Within LDA, MgZn₄O₅ [R3̄m] is found to have a calculated energy band gap of 1.40 eV. In experiments on Zn0.8Mg0.2O (alloy, wurtzite, P63mc), the optical gap is 3.75 eV (film, 300 K, nominal composition, Mg fraction 0.1725 by EDX, Tauc plot of absorption).

Within PBEsol, MgCdS₂ [P3m1] (remark: without LO-TO splitting) is found to have a top zone-centre optical mode of 388 cm^-1.

Zr₂CN [Pmmn] was studied in PBEsol, where its volumetric mass density equals 7.037 g cm⁻³, its mean nearest-neighbour distance equals 2.292 Å, its lattice parameter a equals 3.265 Å, its unit-cell parameter b equals 4.610 Å, its c-axis length equals 6.536 Å and its shortest Zr–X distance (X any atom) equals 2.279 Å.

Within PBE, SiCu₃ [Pm3̄m] (with the lattice vectors of PtCu₃) (remark: doubtful) is found to have a ⟨v_F⟩ of 9.378 10⁵ m/s.

Within rVV10, FePt₂ [P3̄m1] is found to have a volume per atom of 15.2 Å³ per atom.

CaNbO2S [P4/mmm] was studied in PBE, where its density of states within about 0.2 eV of the Fermi energy equals 0.270 states/eV per atom, its isotropic shear modulus μ (Hill approximation) equals 55.55 GPa, its isotropic Young's modulus in the Voigt–Reuss–Hill (VRH) scheme equals 145.5 GPa, its stiffness matrix element C11 equals 342.9 GPa, its stiffness matrix element C12 equals 93.00 GPa and its stiffness matrix element C13 equals 39.83 GPa.

Within rev-vdW-DF2, GeBi₂Sb₂Te₇ [P3̄m1] (-0.5% (0001) biaxial strain) is found to have a calculated energy band gap of 0.27 eV.

HfSiO4 [I41/amd] was studied in PET-OMat-S (machine-learned potential), where its volume per atom equals 11.0 Å³ per atom. Measurements on HfSiO4 (I41/amd) find a volume of 10.73 Å³/atom (diffraction).

Within HSE06@PBE, BaTeSe [Fmmm] (+0.5% (010) biaxial strain) is found to have a calculated energy band gap of 1.08 eV.

Within LDA, GaAlAsBi [Pmm2] is found to have a calculated energy band gap of 0.00 eV.

Within PET-OMAD-S (machine-learned potential), Ta₂WMoP₄ [Pmm2] (+1% [100] uniaxial strain, lateral dimensions fixed) is found to have a strain energy E_s of 1.281 meV per atom and a σ (uniaxial, tension positive) of 2.755 GPa.

Within PBE, Ta₃V₇Si₆ [P6̄2m] (with the lattice vectors of Ta₃V₇Ge₆) is found to have a density of states within about 0.4 eV of the Fermi energy of 0.783 states/eV per atom.

TiO2-II [Pbcn] (+2% uniaxial strain along [010]) was studied in GFN1-xTB (tight binding) (remark: doubtful), where its m_e* equals 5.12 m_e. As measured, unstrained TiO2 (anatase, I41/amd) has an electron mass of 1 m_e (single crystal).

Within GW (G0W0 from PBE), lanthanum lutetium oxide (LaLuO₃) [P3m1] (-1.6% (0001) biaxial strain) (remark: doubtful: the result may have an error that comes from the set-up or the analysis) is found to have a calculated energy band gap of 4.82 eV. In experiments on unstrained LaLuO3 (perovskite, Pnma), the optical gap is 5.6 eV.

Within r²SCAN+D3(BJ), Mo₄Se₃S₅ [Cm] (-1.2% (100) biaxial strain) is found to have a longest Mo bond length in the first coordination shell of 2.522 Å and a (100) out-of-plane strain of 0.500 %.

Ag₆CTe [P6̄m2] was studied in LDA, where its formation enthalpy equals 0.80 eV per atom.